{"formula": "w-BN", "sg": "P63mc", "case": "-2.4% biaxial strain in the (0001) plane", "xc": "revPBE+D3", "remark": "without LO-TO splitting", "ω_max(Γ) [1/cm]": 1171, "experiment": "unstrained BN (hexagonal, AA' stacking, P63/mmc): highest zone-centre phonon = 1366 cm⁻¹ (Raman spectroscopy)"}
{"formula": "L12 Pt₃Sn", "sg": "Pm3̄m, no. 221", "case": "biaxially strained by -2.25% in the (110) plane, cell otherwise fixed", "xc": "PET-OMAD-S (machine-learned potential)", "remark": "without LO-TO splitting", "ω_max(Γ) [1/cm]": 197}
{"formula": "B1 InAs", "case": "+0.8% (111) biaxial strain", "xc": "SevenNet-l3i5 (machine-learned potential)", "remark": "without LO-TO splitting", "ω_max(Γ) [1/cm]": 51, "experiment": "unstrained InAs (F-43m): highest zone-centre phonon = 214.8 cm⁻¹"}
{"formula": "Tl₃AsSe₂S", "sg": "Cm, no. 8", "case": "-1.6% uniaxial strain parallel to [001]", "xc": "GGA-PBE", "remark": "without LO-TO splitting", "ω_max(Γ) [1/cm]": 328}
{"formula": "HfZrO₄", "sg": "P4̄m2, no. 115", "case": "under an applied pressure of 12 GPa", "xc": "GGA-PBEsol", "remark": "without LO-TO splitting", "ω_max(Γ) [1/cm]": 704}
{"formula": "YMoPt₂", "sg": "Amm2, no. 38", "xc": "SevenNet-0 (machine-learned potential)", "remark": "doubtful: it relaxed to a cell whose proportions differ from the given one's by over 8%; without LO-TO splitting", "ω_max(Γ) [1/cm]": 191}
{"formula": "alpha-Sn", "sg": "Fd3̄m, no. 227", "xc": "rSCAN", "remark": "without LO-TO splitting", "ω_max(Γ) [1/cm]": 189, "experiment": "Sn (diamond cubic (alpha-Sn), Fd-3m): highest zone-centre phonon = 198 cm⁻¹ (film, 300 K, Raman spectroscopy)"}
{"formula": "hexagonal La2O3", "sg": "P-3m1", "case": "+1.5% biaxial strain in the (0001) plane", "xc": "PBE+D3(BJ)", "remark": "without LO-TO splitting", "ω_max(Γ) [1/cm]": 431, "experiment": "unstrained La2O3 (P-3m1): highest zone-centre phonon = 408 cm⁻¹ (single crystal, Raman spectroscopy)"}
{"formula": "CdZnTe₂", "sg": "Pmn2₁, no. 31", "xc": "GGA-PBE", "remark": "without LO-TO splitting", "ω_max(Γ) [1/cm]": 166}
{"formula": "CdZnO₂", "sg": "R3m, no. 160", "case": "+0.5% (112̄0) biaxial strain", "xc": "PBE+D4", "remark": "without LO-TO splitting", "ω_max(Γ) [1/cm]": 529}
{"formula": "Nb₂VRe", "sg": "P2/m, no. 10", "case": "+2% uniaxial strain parallel to [010]", "xc": "GGA-PBEsol", "remark": "without LO-TO splitting", "ω_max(Γ) [1/cm]": 284}
{"formula": "Rh₃Si₂", "sg": "P3̄m1, no. 164", "case": "biaxially strained by +2% in the (0001) plane, cell otherwise fixed", "xc": "r²SCAN", "remark": "without LO-TO splitting", "ω_max(Γ) [1/cm]": 328}
{"formula": "SiGe", "sg": "Pmma, no. 51", "case": "+1.2% uniaxial strain parallel to [001]", "xc": "GFN1-xTB (tight binding)", "remark": "without LO-TO splitting", "ω_max(Γ) [1/cm]": 428, "experiment": "Si0.5Ge0.5 (diamond-type random alloy, Fd-3m): highest zone-centre phonon = 490 cm⁻¹ (film, 300 K, Raman scattering)"}
{"formula": "zinc-blende TaC", "case": "under +4.5% shear between [001] and [110]", "xc": "GGA-PBEsol", "remark": "without LO-TO splitting", "ω_max(Γ) [1/cm]": 640}
{"formula": "TiCoAl₂", "sg": "P3m1, no. 156", "xc": "SevenNet-l3i5 (machine-learned potential)", "remark": "doubtful: it relaxed to a cell whose proportions differ from the given one's by over 8%; without LO-TO splitting", "ω_max(Γ) [1/cm]": 407}
{"formula": "Ga₄TeSSe₂", "case": "two-dimensional crystal", "xc": "MACE-MPA-0 (machine-learned potential)", "remark": "without LO-TO splitting", "ω_max(Γ) [1/cm]": 281}
{"formula": "PbHgS₂", "sg": "P3m1, no. 156", "xc": "MACE-MPA-0 (machine-learned potential)", "remark": "without LO-TO splitting", "ω_max(Γ) [1/cm]": 228}
{"formula": "GeSi₅", "sg": "P3m1, no. 156", "case": "under an applied pressure of 2 GPa", "xc": "GFN1-xTB (tight binding)", "remark": "without LO-TO splitting", "ω_max(Γ) [1/cm]": 460}
{"formula": "Ti₄Cu₅Ni", "sg": "P4/mmm, no. 123", "xc": "MACE-MPA-0 (machine-learned potential)", "remark": "without LO-TO splitting", "ω_max(Γ) [1/cm]": 238}
{"formula": "BaPbHf₂O₆", "sg": "Amm2, no. 38", "xc": "r²SCAN", "remark": "without LO-TO splitting", "ω_max(Γ) [1/cm]": 746}
{"formula": "La₃AlB", "sg": "Pm3̄m, no. 221", "xc": "PET-OMat-S (machine-learned potential)", "remark": "without LO-TO splitting", "ω_max(Γ) [1/cm]": 180}
{"formula": "cubic BAs", "sg": "F-43m", "case": "-2.4% biaxial strain in the (001) plane", "xc": "GGA-PBE", "remark": "without LO-TO splitting", "ω_max(Γ) [1/cm]": 705, "experiment": "unstrained BAs (zinc blende, F-43m): highest zone-centre phonon = 697.7 cm⁻¹ (single crystal, Raman spectroscopy)"}
{"formula": "MgZnO₂", "sg": "Cmmm, no. 65", "case": "biaxially strained by +1.6% in the (001) plane, cell otherwise fixed", "xc": "r²SCAN", "remark": "without LO-TO splitting", "ω_max(Γ) [1/cm]": 587}
{"formula": "VNb2MoSi8", "sg": "P4/mmm", "xc": "PET-OMat-S (machine-learned potential)", "remark": "without LO-TO splitting", "ω_max(Γ) [1/cm]": 389}
{"formula": "NbVN₂", "sg": "Pmm2, no. 25", "case": "-0.8% (001) biaxial strain", "xc": "GGA-PBE", "remark": "without LO-TO splitting", "ω_max(Γ) [1/cm]": 616}
{"formula": "Zn₂SeTe", "sg": "P4̄m2, no. 115", "xc": "GGA-PBEsol", "remark": "without LO-TO splitting", "ω_max(Γ) [1/cm]": 197}
{"formula": "LaHg₂", "sg": "P6/mmm, no. 191", "case": "biaxially strained by -3% in the (0001) plane, cell otherwise fixed", "xc": "GGA-PBE", "remark": "doubtful: differences from other cells or methods may come from unequal k-meshes, smearings or other settings; without LO-TO splitting", "ω_max(Γ) [1/cm]": 130}
{"formula": "RuNiAl₂", "sg": "P4/mmm, no. 123", "case": "under +3% shear between [100] and [001]", "xc": "GGA-PBE", "remark": "without LO-TO splitting", "ω_max(Γ) [1/cm]": 374}
{"formula": "Fe₂CoPt₃Ni₂", "sg": "Pmmm, no. 47", "xc": "MACE-MPA-0 (machine-learned potential)", "remark": "without LO-TO splitting", "ω_max(Γ) [1/cm]": 240}
{"formula": "IrCo₂Ni", "sg": "P4/mmm, no. 123", "case": "under an applied pressure of 12 GPa", "xc": "GGA-PBE", "remark": "without LO-TO splitting", "ω_max(Γ) [1/cm]": 266}
{"formula": "orthorhombic MgSiN₂", "sg": "Pna2₁, no. 33", "case": "biaxially strained by +2% in the (010) plane, cell otherwise fixed", "xc": "GGA-PBEsol", "remark": "without LO-TO splitting", "ω_max(Γ) [1/cm]": 911, "experiment": "unstrained MgSiN2 (wurtzite-derived orthorhombic, Pna21): highest zone-centre phonon = 1026 cm⁻¹ (powder, Raman)"}
{"formula": "PbSnSeTe", "sg": "R3m, no. 160", "case": "-2.4% (0001) biaxial strain", "xc": "DFT-LDA", "remark": "without LO-TO splitting", "ω_max(Γ) [1/cm]": 137}